Simulation summary

Formula & Symmetry & System & Theory & Remark & Result & observed \\
\hline
FeRh$_{2}$Al & P4/mmm, no. 123 & up-up-down spin configuration & LDA & - & density of states within about 0.4 eV of the Fermi energy 0.887 states/eV per atom; spin polarization around the Fermi energy -18.32 %; largest on-site spin moment 3.132 μB; energy relative to the FM-initialized state 90.10 meV per Fe atom & - \\
FeCu$_{2}$ & Fmmm, no. 69 & - & PET-OMat-S (machine-learned potential) & not the ground state & volume 12 Å³/atom & - \\
Y$_{3}$As$_{2}$Bi & P$\bar{3}$m1, no. 164 & P3m1 ordering, 33% unlike pairs & MS-PBEl & doubtful: it includes the strain energy of another functional's geometry & ΔE$_{f}$ -1.4 eV/atom & - \\
VPt2SSe5 & P3m1 & spins ferromagnetic & HSE06 & - & calculated E$_{gap}$ 0.0 eV & - \\
BaAu$_{2}$GeS$_{2}$Se$_{2}$ & P2$_{1}$2$_{1}$2, no. 18 & - & r2SCAN & - & volume 27 Å³/atom & - \\
FeRuPt$_{4}$Ni$_{4}$ & P4mm, no. 99 & +1.5% equibiaxial strain in (110), other strain components zero & r2SCAN & - & density of states within about 0.2 eV of the Fermi energy 0.988 states/eV per atom; spin polarization around the Fermi energy -41.57 %; largest on-site spin moment 3.155 μB & - \\
ordered InCuHfSe$_{2.5}$S$_{0.5}$ & Pm, no. 6 & -1.5% [100] uniaxial strain & r2SCAN & - & lattice parameter a 8.604 Å; cell parameter along the b axis 3.815 Å; lattice parameter c 9.311 Å; volumetric mass density 6.608 g/cm³; mean nearest-neighbor separation 2.616 Å; shortest center-to-vertex distance in the Cu coordination polyhedron 2.293 Å & - \\
ScCr$_{4}$C$_{4}$ & I4/m, no. 87 & fixed YCr$_{4}$C$_{4}$ cell & PBEsol & - & density of states within about 0.2 eV of the Fermi energy 0.855 states/eV per atom & - \\
Y$_{4}$Pb$_{5}$Ge & C2/m, no. 12 & - & r2SCAN & - & mean first-shell distance at the Pb site 3.249 Å & - \\
GaBSi$_{4}$Sb$_{2}$ & I$\bar{4}$, no. 82 & - & r2SCAN & - & volume 21 Å³/atom & - \\
ordered Hg$_{0.6}$Cd$_{0.4}$S & R3m, no. 160 & - & MACE-MPA-0+D3(BJ) (machine-learned potential) & - & volume 26 Å³/atom & - \\
Pb$_{2}$ZrO$_{2}$Se$_{2}$ & I4/mmm, no. 139 & +1% [110] uniaxial strain & r2SCAN & - & average electron effective mass 0.30 m_0 & - \\
ordered Al$_{2}$Sn$_{0.5}$Ge$_{0.5}$Te & I$\bar{4}$, no. 82 & +2.4% [110] uniaxial strain & HSE06 & - & lattice parameter c 12.13 Å; volumetric mass density 3.989 g/cm³; mean nearest-neighbor separation 2.565 Å; shortest center-to-vertex distance in the Ge coordination polyhedron 2.472 Å; maximum first-shell bond length around germanium 2.486 Å; average lateral strain -0.576 % & - \\
Au$_{7}$Ag$_{2}$In$_{2}$ & C2/m, no. 12 & -0.5% [001] uniaxial strain & r2SCAN & - & maximum first-shell bond length around gold 3.290 Å & - \\
ordered CuGaS$_{0.5}$Te$_{1.5}$ & Pc, no. 7 & P1 ordering, 42% unlike pairs & r2SCAN & - & volume 25 Å³/atom & - \\
Pd$_{2}$Ga & C2/m, no. 12 & - & PBEsol & - & ΔE$_{f}$ -0.6 eV/atom & Pd2Ga (Pnma): formation enthalpy = -193.2 kJ/mol (powder, direct synthesis calorimetry) \\
Au$_{12}$Zn$_{3}$Cu & Im$\bar{3}$m, no. 229 & biaxially strained by +1.2% in the (001) plane & r2SCAN & - & calculated E$_{gap}$ 0.0 eV & - \\
NiPt$_{5}$Zn$_{4}$ & P4/mmm, no. 123 & - & rVV10 & without LO-TO splitting & highest-frequency Γ mode without LO–TO splitting 219 cm^-1 & - \\
MgCoAu2B & P4/mmm & - & PET-OMat-S (machine-learned potential) & without LO-TO splitting & highest-frequency Γ mode without LO–TO splitting 595 cm^-1 & - \\
Ti$_{2}$MoPt & P4/mmm, no. 123 & - & HSE06 & - & ΔE$_{f}$ -0.7 eV/atom & - \\
ordered Ga$_{2}$SiTe$_{0.5}$Se$_{0.5}$ & I$\bar{4}$, no. 82 & under an applied pressure of 1 GPa & HSE06 & - & dilatation ΔV/V -1.643 % & - \\
Ru2Co3Pd2 & C2/m & on the lattice of Fe2Co3Pd2 & r2SCAN & - & calculated E$_{gap}$ 0.0 eV & - \\
Li$_{2}$MgCoN$_{2}$ & R3m, no. 160 & - & mTASK & not the ground state & largest on-site spin moment 2.537 μB & - \\
Ta3Nb5 & R32 & - & MACE-MPA-0 (machine-learned potential) & - & volume 19 Å³/atom & - \\
TiW$_{2}$Al$_{5}$ & P4/mmm, no. 123 & +1% [110] uniaxial strain & MACE-MPA-0 (machine-learned potential) & - & ΔE vs. the undeformed cell 1.149 meV atom⁻¹; σ$_{uniaxial}$ (tensile > 0) 2.437 GPa & - \\
Sc2RuRhCo4C2 & I4/mmm & - & PET-OMat-S (machine-learned potential) & without LO-TO splitting & highest-frequency Γ mode without LO–TO splitting 724 cm^-1 & - \\
ordered BiOCl$_{0.5}$Br$_{0.5}$ & - & 2D form, in-plane ε$_{xx}$ = ε$_{yy}$ = -1% & r2SCAN & - & CBM depth below vacuum 4.5 eV & - \\
Sc$_{3}$FeSn & Pm$\bar{3}$m, no. 221 & - & PET-OMat-S (machine-learned potential) & - & volume 22 Å³/atom & - \\
TiRu$_{2}$Al$_{5}$ & P2/m, no. 10 & fixed TiNi$_{2}$Al$_{5}$ cell & HSE12s & - & calculated E$_{gap}$ 0.0 eV & - \\
V$_{2}$MoO$_{8}$ & Cmm2, no. 35 & - & r2SCAN & - & direction-averaged hole mass m$_{h}$ (harmonic mean) 1.941 m_0 & - \\
Zn$_{4}$InAlO$_{7}$ & P6$_{3}$/mmc, no. 194 & - & MACE-MPA-0 (machine-learned potential) & - & volume 12 Å³/atom & - \\
C$_{11}$H$_{17}$NSe$_{3}$ & P1, no. 1 & - & HSE06+D3 & doubtful: the cell isn't fully relaxed & calculated E$_{gap}$ 3.7 eV & - \\